GaInTe2 (11-20) surface (space group R-3m), thickness t = 4.3 Å by r2SCAN => electron affinity 4.69 eV
TeSeO6 (space group C2), sheet, 1 layer by LDA => electron affinity 6.66 eV
Bi2Se3, free-standing 2D crystal, in-plane strain εxx = εyy = +1% by SCAN => electron affinity 5.30 eV
As4Te3Se3, free-standing 2D crystal by HSE06@PBE (remark: doubtful) => electron affinity 3.35 eV
VHfO4 (110) surface (space group I41md), thickness t = 7.1 Å by r2SCAN => electron affinity 5.11 eV
Ga2In3AsSb4 (11-20) surface (space group R3m), thickness t = 4.5 Å by PBE => electron affinity 3.81 eV
ZnS, (110) slab, approximately 10 Å thick, with Te on the outermost S sites by SCAN => electron affinity 3.20 eV
β-GaSe (space group P63/mmc), sheet, 2 layers by SCAN => electron affinity 3.81 eV; vs experimental value: GaSe (phase not stated): electron affinity 3.35 eV
SnGeSeTe (space group R3m), (11-20) surface, 19.1 Å film by HSE06 => electron affinity 4.08 eV
4H-Ge (0001) surface (space group P63/mmc), H-terminated 6.7 Å slab by LAK => electron affinity 3.65 eV
SnSiO4 (010) surface (space group Cmmm), thickness t = 16.1 Å by HSE06@PBE => electron affinity 5.06 eV
ZnCd2Te3 (11-20) surface (space group P3m1), thickness t = 6.7 Å by PBEsol => electron affinity 3.68 eV
K2NaCl3 (space group P-3m1), (11-20) surface, 8.6 Å film by PBE+D3(BJ) => electron affinity 1.61 eV
GaIn2As3, (11-20) slab, film thickness ~11 Å, {110}-oriented with respect to the parent cubic axes, Sb in place of the outermost As by PBE => electron affinity 4.08 eV
Sb2S3 (space group P-3m1), free-standing 2D crystal, 2-layer by r²SCAN+D4 => electron affinity 5.01 eV
CdZnSe2 (space group Cm), (010) surface, 4.1 Å film by LDA => electron affinity 3.49 eV
Al2GaAsSb2 (010) surface (space group Imm2), thickness t = 19.1 Å by rSCAN => electron affinity 4.31 eV
chromatite (CrCaO4), (110) slab, thickness t = 7.8 Å by PBE (remark: doubtful) => electron affinity 5.19 eV
SnSSe (space group P3m1), sheet, 4 layers by HSE06@PBE (remark: doubtful) => electron affinity 5.39 eV
corundum-type In2O3 (0001) surface, thickness t = 4.9 Å by LAK => electron affinity 4.06 eV; vs experimental value: In2O3 (Ia-3): electron affinity 4.5 eV
PdCs2I6 (100) surface (space group I4/mmm), thickness t = 4.6 Å by PBEsol => electron affinity 4.71 eV
rock salt CaTe (110) surface (space group Fm-3m), thickness t = 6.7 Å by PBE+D3(BJ) => electron affinity 3.09 eV; vs experimental value: CaTe (Fm-3m): electron affinity 3.53 eV (temperature dependence of conductivity and thermionic emission)
RbGeCl3 (100) surface (space group P21/m), thickness t = 16.4 Å by PBEsol => electron affinity 2.17 eV
AgBaAs (11-20) surface (space group P63/mmc), thickness t = 9.1 Å by r2SCAN => electron affinity 2.73 eV
CoP2 (010) surface (space group P21/c), thickness t = 11.1 Å by r2SCAN => electron affinity 5.10 eV
chalcopyrite SnCdAs2 (110) surface, thickness t = 6.5 Å by HSE06+D3(BJ) => electron affinity 4.49 eV; vs experimental value: SnCdAs2 (I-42d): electron affinity 4.9 eV
Pb2STe (11-20) surface (space group R-3m), thickness t = 8.9 Å by r2SCAN => electron affinity 3.40 eV
monoclinic ZrO2 (001) surface, thickness t = 7.8 Å by revPBE => electron affinity 3.01 eV; vs experimental value: ZrO2 (phase not stated): electron affinity 2.07 eV
SiO2, (001) slab, ≈9-Å-thick layer by PBEsol => electron affinity 4.40 eV
SnSb2Te4, sheet by SCAN => electron affinity 4.26 eV
BeSnS2 (space group Cm), free-standing 2D crystal, 3-layer by HSE06@PBE (remark: doubtful) => electron affinity 4.34 eV
ZrGeO4 (001) surface (space group I41/a), thickness t = 10.5 Å by PBE+rVV10L => electron affinity 3.69 eV